Computed values

crystal, symmetry, case, method, result, measured
cubic gallium(III) arsenide, -, -, r2SCAN, E_f -0.5 eV atom⁻¹, formation enthalpy -71 kJ/mol (298 K)
Ba2NiO3, "Cmcm, No. 63", transition: Néel, r2SCAN+U fit to orders, paramagnetic Curie temperature θp by total-energy mapping of magnetic orders -546 K; spin-wave bandwidth (total-energy mapping method) 135 meV; spin-wave velocity (total-energy mapping) 58.7 km s⁻¹, -
Lu2CdTe4, "Fd-3m, No. 227", -, an optimally tuned hybrid (PBE-based), tuned short-range exact-exchange admixture 39.3 %; spread Ω of the Wannier function used in the optimal tuning 3.17 Å², -
CsAs4O6F, P1, "ion: Cs, by: vacancy", the learned potential PET-MAD (on structures that it relaxed and DFT didn't), cesium vacancy migration energy Em (machine-learning interatomic potential) 0.44 eV, -
LaFe2Al2B, P4/mmm, -, PBE, cell volume per atom 15 A^3/atom, -
LaBiReO5, C2/m, -, r2SCAN, magnetic moment per atom 0.0 Bohr magnetons per atom, -
CsAgO, "I4/mmm, No. 139", -, PBE, E_f -0.8 eV atom⁻¹, -
LaRh2Te2, "P4/nmm, No. 129", -, r2SCAN, magnetic moment per atom 0.0 Bohr magnetons per atom, -
cubic perovskite lanthanum titanium trioxide, -, -, PBE, density 6.31 g/cc; energy above the convex hull of competing phases 57 meV per atom; cohesion energy 6.95 eV atom⁻¹; density of states at the Fermi level 0.43 per eV per atom, -
Lu2YPt2, "Pnma, No. 62", -, r2SCAN, cell volume per atom 24 A^3/atom, -
Y5Ni2Sb, I4/mcm, -, r2SCAN, cell volume per atom 24 A^3/atom, -
orthorhombic indium orthovanadate, -, -, PBE, density 4.49 g/cc; energy above the convex hull of competing phases -61 meV per atom; cohesion energy 5.42 eV atom⁻¹, InVO4 (phase not stated): density 4.61 g/cm³ (crystalline phase)
Na2Ni5Co2O14, "C2, No. 5", -, r2SCAN+rVV10, density 4.84 g/cc; energy above the convex hull of competing phases 13 meV per atom; cohesion energy 4.55 eV atom⁻¹, -
LaOF, F-43m, -, r2SCAN, E_f -4.1 eV atom⁻¹, "LaOF (R-3m): formation enthalpy -1211 kJ/mol (powder, 298 K, oxide melt drop solution calorimetry)"
TaBN, "Cmcm, No. 63", -, r2SCAN, magnetic moment per atom 0.0 Bohr magnetons per atom, -
SrBe2P2, "I4/mmm, No. 139", -, HSEsol, calculated minimum direct band gap 1.37 eV; density 3.40 g/cc, -
MgNiCo2O4, "C2/m, No. 12", transition: Curie, "r2SCAN+U fit to orders, Monte Carlo", Curie temperature TC by total-energy mapping 212 K, -
WHg2P2S2, P3m1, -, r2SCAN+rVV10, magnetic moment per atom 0.0 Bohr magnetons per atom, -
FrBaSb, "P4/nmm, No. 129", -, HSE06, calculated bandgap 1.4 eV, -
copper disulphide, "C2/m, No. 12", -, r2SCAN+rVV10, magnetic moment per atom 0.0 Bohr magnetons per atom, -
PaF5, I4/m, -, HSE06, calculated minimum direct band gap 6.61 eV, -
rock-salt strontium sulphide, "Fm-3m, No. 225", -, r2SCAN+rVV10, density 3.65 g/cc; cohesion energy 5.00 eV atom⁻¹, "density 3.7 g/cm³ (NaCl type), cohesive energy 4.633 eV per atom (rock salt)"
Cs2ZnSiO4, "I-4, No. 82", -, r2SCAN, clamped-ion permittivity ε∞ computed with the r2SCAN functional 3.13, -
CdNpF6, "Fm-3m, No. 225", -, r2SCAN, E_f -3.4 eV atom⁻¹, -